Simulation summary

Formula & Symmetry & Method & Formation energy [eV atom⁻¹] & experiment \\
\hline
CsCl-type TaMo & - & PBE & -0.19 & - \\
tetragonal Al2Ir & P4/mmm, tetragonal & r2SCAN & -0.74 & - \\
AlB2-type lutetium diboride & - & r2SCAN & -0.78 & - \\
zinc-blende cadmium(II) selenide & F-43m, cubic & AM05 & -0.57 & CdSe (hexagonal, P63mc): formation enthalpy = -136 kJ/mol, or -0.705 eV/atom \\
tetragonal LiMg2P2 & I4/mmm, tetragonal & PBE & -0.31 & - \\
trigonal InGaNAs & P3m1, trigonal & r2SCAN & 0.13 & - \\
rhombohedral In2SeS & R3m, rhombohedral & LDA & -0.56 & - \\
rhombohedral PbMgSeTe & R3m, rhombohedral & PET-OMAD-S (machine-learned potential) & -0.71 & - \\
trigonal BeZnS2 & P3m1, trigonal & PBEsol & -0.90 & - \\
tetragonal Ta2RuAg & I4/mmm, tetragonal & r2SCAN & 0.10 & - \\
hexagonal vanadium diboride & - & MACE-MPA-0 (machine-learned potential) & -0.74 & formation enthalpy = -212.1 kJ/mol, or -0.7328 eV/atom (298 K, solute-solvent drop calorimetry) \\
Heusler YPd2In & - & PBEsol & -0.83 & - \\
zinc monoselenide & - & LAK & -0.91 & formation enthalpy = -163 kJ/mol (298 K) \\
trigonal CaAl2Ge2 & P-3m1, trigonal & MACE-MPA-0 (machine-learned potential) & -0.39 & - \\
rhombohedral InAlN2 & R3m, rhombohedral & LDA & -0.87 & - \\
cubic Ba2Cl3F & Pn-3m, cubic & PBEsol & -2.84 & - \\
tetragonal SnHgS2 & P-4m2, tetragonal & LDA & -0.19 & - \\
TiAgCuAl & P4mm & PBE & -0.16 & - \\
cubic ScZnSb & F-43m, cubic & PET-OMat-S (machine-learned potential) & -0.17 & - \\
trigonal TaWMo & P3m1, trigonal & PET-OMat-S (machine-learned potential) & -0.10 & - \\
trigonal GaAl2NP2 & P3m1, trigonal & PBEsol & -0.47 & - \\
T2-MgAl2C2 & - & SevenNet-l3i5 (machine-learned potential) & -0.13 & - \\
cubic TiMo & Pm-3m, cubic & optB88-vdW & -0.06 & - \\
MAX-phase Ti2CGe & - & r2SCAN & -0.93 & - \\
trigonal BaCd2Sb2 & P-3m1, trigonal & PBEsol & -0.54 & - \\
tetragonal TiPt2Al & P4mm, tetragonal & WC & -0.84 & - \\
ScGaPAs & R3m & PBEsol & -0.55 & - \\
trigonal ScInAlN3 & P3m1, trigonal & PBEsol & -1.01 & - \\
trigonal SrAl2Si2 & P-3m1, trigonal & PBE & -0.30 & - \\
cubic GaB3P4 & P-43m, cubic & PBEsol & -0.22 & - \\
trigonal TaTi2C2N & P-3m1, trigonal & PBEsol & -1.21 & - \\
tetragonal YScIn2N4 & P4mm, tetragonal & PET-OMat-S (machine-learned potential) & -0.78 & - \\